Simulation summary

Q: What does r2SCAN give for B$_2$BaGa$_2$O$_7$ (space group #63)?
A: The calculated band gap is 4.87 eV.

In experiments on NaNbO3 (Pbcm), the band gap is 3.4 eV (photoconductivity).
Task: estimate the r²SCANh result for sodium niobate (NaNbO$_3$) (space group #161).
Answer: calculated band gap 4.19 eV

Q: What does r2SCAN give for BaIn$_5$Pt$_2$ (space group #71)?
A: The calculated band gap is 0.00 eV.

Q: What does HSE06 give for CaPb3Se4 (space group Cmmm)?
A: The calculated band gap is 0.96 eV.

Q: What does HSE06 give for scandium aluminate (ScAlO$_3$) (space group #185)?
A: The calculated band gap is 6.35 eV.

Task: estimate the HSE06 result for Ba$_3$O$_{14}$P$_2$TeZn$_3$ (space group #150).
Answer: calculated band gap 5.05 eV

Task: estimate the HSE06 result for Na4Zn3S5 (space group C2).
Answer: calculated band gap 2.98 eV

Task: estimate the HSE06 result for C$_2$Cs$_2$Pt (space group #164).
Answer: calculated band gap 1.93 eV

Experiment gives Nd4O4Se3 (Amm2) a band gap of 1.87 eV (diffuse reflectance).
Q: What does GW (G0W0 from r²SCAN) give for Nd$_4$O$_4$Se$_3$ (space group #38) (start: r²SCAN) (remark: 4f levels left out)?
A: The calculated band gap is 2.50 eV.

Q: What does DD-r²SCANH with spin-orbit coupling give for SnGe4O9 (space group C2)?
A: The calculated band gap is 5.73 eV.

Q: What does HSE06 give for MnRaS$_2$ (space group #63)?
A: The calculated band gap is 2.98 eV.

In the lab, ZnCo2O4 (Fd-3m) shows a band gap of 1.3 eV (film, x-ray photoemission and absorption with optical spectroscopy).
Q: What does HSE06 give for ZnCo2O4 (space group Fd-3m)?
A: The calculated band gap is 4.02 eV.